Computed values

PBE+D3(BJ) predicts that CdZnCl2Br2 (Cm) (+1% biaxial strain in the (100) plane) has a calculated band gap of 3.01 eV.
DFT-PBE gives InHfZr3AlN2 (P3m1) a calculated band gap of 0.00 eV.
DFT-PBE gives ScMoGa2 (Pmm2) (+1% biaxial strain in the (001) plane) a calculated band gap of 0.00 eV.
PBEsol+D3(BJ) gives Mg4SnZnO6 (P2/m) (at 6 GPa) a calculated band gap of 0.82 eV.
revPBE predicts that SrCoPO2 (P4/mmm) has a calculated band gap of 0.00 eV.
HSE06@PBE gives MgO (Fm-3m) (-1.2% biaxial strain in the (111) plane) a calculated band gap of 6.41 eV. As measured, unstrained MgO (Fm-3m) has a band gap of 7.8 eV (direct).
optB86b-vdW gives a nanosheet of Sn2ZrPtS4Se4 (+3% uniaxial strain in its plane, at right angles to a shortest lattice vector) a calculated band gap of 0.55 eV.
GFN1-xTB (tight binding) predicts that wurtzite AgI has a calculated band gap of 2.67 eV. Experiment gives it a band gap of 2.8 eV.
r2SCAN+rVV10 predicts that B1 LiCl has a calculated band gap of 7.35 eV. As measured, LiCl (Fm-3m) has a band gap of 9.4 eV (rock salt, mostly low-temperature values).
PBE0@PBE gives Ga2Ge2O7 (C2/c) a calculated band gap of 5.07 eV.
rev-vdW-DF2 predicts that Mn5FeSn2 (Amm2) (-2.4% biaxial strain in the (010) plane) has a calculated band gap of 0.00 eV.
hybrid DFT (HSE06) gives tetragonal BaTiO3 (P4mm) (+1% biaxial strain in the (001) plane, other dimensions held) a calculated band gap of 3.11 eV. As measured, unstrained BaTiO3 (tetragonal, P4mm) has a band gap of 3.26 eV (298 K).
DFT-PBE predicts that CdZnO2 (P3m1) (remark: doubtful: so small a gap may close between the k-points) has a calculated band gap of 0.08 eV.
AM05 gives a nanosheet of SnTe2 a calculated band gap of 0.00 eV.
GLLB-SC predicts that PbSe (Cmcm) has a calculated band gap of 1.59 eV. Experiment gives PbSe (NaCl type, Fm-3m) a band gap of 0.26 eV (at L).
DFT-PBE predicts that In3GaSe4 (I-42m) (on the lattice of In3GaTe4) has a calculated band gap of 0.47 eV.
TPSS gives cubic perovskite CsCaBr3 a calculated band gap of 4.81 eV.
HSE06@PBE gives cubic AlP (+2% biaxial strain in the (001) plane, other dimensions held) a calculated band gap of 2.24 eV. When unstrained AlP (F-43m) is measured, the band gap is 2.5 eV (4 K, excitonic edge of the indirect gap).
DFT (r2SCAN) predicts that NaMgNdHg (F-43m) (remark: not the ground state) has a calculated band gap of 0.00 eV.
r2SCAN+D3(BJ) gives SnZnO2 (Pm) (at 8 GPa) a calculated band gap of 0.00 eV.
HSE06@PBE gives Cs2Pb2Br5I (Cmmm) (+1.6% biaxial strain in the (010) plane) a calculated band gap of 2.11 eV.
DFT-PBE predicts that Sr2NBr (R-3m) has a calculated band gap of 1.83 eV.
PBE0@PBE gives moissanite-6H (SiC) (started as P63mc (form 2)) a calculated band gap of 3.61 eV. As measured, it has a band gap of 3.0 eV (6H, 300 K, indirect).
DFT-PBE predicts that ScAuP (P-62m) has a calculated band gap of 0.00 eV.
r2SCAN+rVV10 gives Mo2S2SeTe (P3m1) (+1% biaxial strain in the (0001) plane) a calculated band gap of 0.25 eV.
HSEsol gives HfTiO4 (P-4m2) a calculated band gap of 3.78 eV. When HfTiO4 (orthorhombic, Pbcn) is measured, the optical gap is 3.42 eV (nanostructure, nanocrystalline sputtered film, allowed indirect transition, optical transmission).
DFT (r2SCAN) predicts that SiGe (P3m1) (+2% biaxial strain in the (10-10) plane, other dimensions held) (remark: doubtful: the k-points may have missed a band edge, or a crossing of bands) has a calculated band gap of 0.63 eV. In the lab, Si0.5Ge0.5 (alloy, amorphous) shows an optical gap of 1.45 eV (film, hydrogenated a-Si,Ge:H, about 50 at.% Ge, glow discharge, Tauc plot).
B3LYP gives CuHFCl (R3m) a calculated band gap of 3.17 eV.
DFT-PBE gives NaLiTaNbO6 (C2) (-1% uniaxial strain along [001]) a calculated band gap of 3.84 eV.
DFT-PBE gives TiBiFe2O6 (R3) (-1.5% uniaxial strain along [11-20]) a calculated band gap of 0.00 eV.
GW (G0W0@PBEsol) gives Mo4S5Se3 (Pm) (Pm order with 25% unlike pairs) a calculated band gap of 0.96 eV.
SCAN predicts that ZrNbO4 (P-4m2) has a calculated band gap of 0.00 eV.